{"formula": "potassium hexafluoroiridate(V) (KIrF6)", "sg": "R-3m", "xc": "DFT-HSE06", "calculated band gap Eg [eV]": 1.88}
{"formula": "TiSHI", "sg": "R3m", "xc": "PBE0", "calculated band gap Eg [eV]": 2.16}
{"formula": "CaMgC2N4", "sg": "P2/m", "xc": "vdW-DF3-opt1", "calculated band gap Eg [eV]": 3.56}
{"formula": "Al3PSb2", "sg": "P3m1", "case": "on the lattice of Ga3PSb2", "xc": "DFT-PBEsol", "calculated band gap Eg [eV]": 0.35}
{"formula": "Pb2AlNbO6", "sg": "Fm-3m", "xc": "MS2", "calculated band gap Eg [eV]": 2.67}
{"formula": "YV2Al4", "sg": "I4/mmm", "xc": "DFT-HSE06", "calculated band gap Eg [eV]": 0.00}
{"formula": "BeCd2Se3", "sg": "Cc", "xc": "DFT (LDA)", "calculated band gap Eg [eV]": 1.25}
{"formula": "KYS2", "sg": "P63/mmc", "xc": "mBJ", "calculated band gap Eg [eV]": 3.44, "experimental value": "KYS2 (R-3m): optical gap 4.01 eV (at room temperature, from photoluminescence excitation spectra, on an Eu-doped single crystal)"}